DFT results

RuCoAg2Al6 (P3m1, no. 156)
functional: PBEsol
volume: 15.7 Å³ per atom

Be2Cd3SSe4 (I-4m2, no. 119)
functional: PBEsol
hole mass (harmonic mean over directions): 0.269 m_e

FeB4 (Pnnm), +2% uniaxial strain along [010]
functional: PBEsol
calculated band gap: 0.00 eV
experiment: unstrained FeB4 (Pnnm): band gap 0 eV (a metal, no gap)

SnGeN2 (R-3m, no. 166)
functional: r2SCAN
calculated band gap: 0.00 eV

Mn4Co3Ni (Amm2)
functional: PBEsol
formation energy: 0.01 eV per atom

C16H22Br6F2N2Pb (P-1)
functional: rVV10
formation energy: -0.35 eV per atom

Ru3Co2Al5 (R-3m, no. 166)
functional: PBEsol
volume: 12.5 Å³ per atom

Ti3MoAl2 (P4/mmm, no. 123), at 8 GPa
functional: r2SCAN
lattice constant a: 3.174 Å
lattice constant c: 9.076 Å
density: 5.332 g/cm³
mean distance to the nearest neighbour: 2.694 Å
shortest distance from Mo to its first shell of neighbours: 2.662 Å
longest distance from Mo to its first shell of neighbours: 3.174 Å

TiCo3 (Fm-3m)
functional: PBEsol
reflectance at 589 nm: 59.26 %
refractive index at 589 nm: 3.723
extinction coefficient at 589 nm: 3.774
refractive index at 193 nm: 0.660
extinction coefficient at 193 nm: 2.144

ScPt2Zn2 (P4/mmm, no. 123), in the unit cell of LaPt2Zn2
functional: optPBE-vdW
density of states within about 0.2 eV of the Fermi level: 0.569 states/eV per atom

Ca2Li2STeF2 (P4mm, no. 99)
functional: B3LYP
onset of strong absorption (10 per μm): 4.963 eV
reflectance at 589 nm: 12.47 %
refractive index at 589 nm: 2.092
extinction coefficient at 589 nm: 0.000
refractive index at 193 nm: 2.691
extinction coefficient at 193 nm: 1.406

orthorhombic perovskite BTO, shear strain of +4.5% between the [010] and [100] directions
functional: DD-RSH-CAM
calculated smallest direct gap: 5.403 eV
experiment: unstrained BaTiO3 (tetragonal, P4mm): smallest direct gap 3.13 eV (single crystal, 298 K, from k^2 extrapolation, optical absorption edge)

Bi2Si3S9 (P63/m)
functional: r²SCAN+D3(BJ)
formation energy: -0.58 eV per atom

KMg4Bi3 (R-3m)
functional: HSEsol
calculated band gap: 0.44 eV

C26H8F4N4S2 (P21/c, no. 14), at 0.5 GPa
functional: LDA
calculated smallest direct gap: 0.257 eV

MgZn4S3Se2 (R3m, no. 160)
functional: HSE06
formation energy: -1.04 eV per atom

ScCr4C4 (I4/m), at 2 GPa
functional: LDA
density of states within about 0.2 eV of the Fermi level: 0.786 states/eV per atom

LuSe5 (Cmcm, no. 63)
functional: TM
density of states within about 0.4 eV of the Fermi level: 0.478 states/eV per atom

La2ZnPtO6 (P21/c, no. 14)
functional: r2SCAN
remark: doubtful
electron effective mass: 1.20 electron masses

Fe3SnSe2 (P63/mmc, no. 194), in the unit cell of Fe3SnTe2
functional: HSE06
calculated band gap: 0.00 eV

CdLaAu2Zn2 (P-3m1, no. 164), uniaxial strain ε = +2.25% along [11-20]
functional: HSE06
volume: 21.1 Å³ per atom

36H-silicon carbide, +4.5% [0001] uniaxial strain, lateral dimensions fixed
functional: PBEsol
electron effective mass: 0.57 electron masses
experiment: unstrained SiC (α, wurtzite, P63mc): electron mass 0.6 m_e

Ga2ScB2N5 (R3m, no. 160)
functional: r2SCAN
hole mass (harmonic mean over directions): 0.661 m_e
median energy of the optical transitions: 8.149 eV

Ba4Hf3O10 (I4/mmm, no. 139)
functional: PBEsol
shear modulus (Hill average): 81.33 GPa
Young's modulus (Hill average): 205.9 GPa
elastic constant C11: 305.0 GPa
elastic constant C12: 72.53 GPa
elastic constant C13: 76.15 GPa

EuCa6 (R-3, no. 148), +2.4% equibiaxial strain in (0001), other strain components zero
functional: HSE06
remark: doubtful: the average over energy may be far from the value at the Fermi level itself, and can even change the other way
density of states within about 0.2 eV of the Fermi level: 1.002 states/eV per atom

Ta2Ti2WRu3 (P4mm, no. 99)
functional: r²SCAN+SOC
volume: 15.4 Å³ per atom

Mn4N (tetramanganese nitride) (Pm-3m, no. 221), under biaxial strain of +1.5% in the (110) plane
functional: PBEsol
remark: doubtful: the run may have ended in a false, metastable or unconverged electronic or spin state
density of states within about 0.2 eV of the Fermi level: 0.989 states/eV per atom
spin polarisation near the Fermi level: 57.83 %
largest spin moment on one atom: 3.139 μB
magnetocrystalline anisotropy (positive for an easy axis): 0.021 meV/atom
magnetocrystalline anisotropy per volume (positive for an easy axis): 0.327 MJ/m³
orbital moment of the most magnetic element: 0.024 μB
experiment: Mn4N (Pm-3m): magnetic anisotropy constant 0.088 MJ/m³ (uniaxial Ku, epitaxial (100) film on MgO(001), c/a 0.99, sputtered film); unstrained Mn4N (Pm-3m): ordered moment 4 μB (for Mn, corner site, approximate)

CaMnPH (P63mc), on the lattice of CaCdPH
functional: PBEsol+DMFT
largest lasting moment of a d shell in the paramagnet: 3.959 μB
largest instantaneous moment of a d shell: 4.047 μB

SnHg4S5 (P3m1, no. 156)
functional: PET-OMAD-S (machine-learned potential)
remark: without LO-TO splitting
highest zone-center phonon: 277 cm⁻¹

GaInPAs (Ima2, no. 46)
functional: HSE06
density: 4.960 g/cm³
mean distance to the nearest neighbour: 2.456 Å
lattice constant a: 8.194 Å
lattice constant b: 8.202 Å
lattice constant c: 11.57 Å

Ti7Te (Fm-3m), at 3 GPa
functional: BEEF-vdW
density of states within about 0.2 eV of the Fermi level: 1.364 states/eV per atom

CaTiAs2O8 (P-3, no. 147)
functional: PBEsol
density: 3.755 g/cm³
mean distance to the nearest neighbour: 1.783 Å
lattice constant a: 5.376 Å
lattice constant c: 6.463 Å
mean distance from the Ca site to its 12 nearest neighbours: 2.808 Å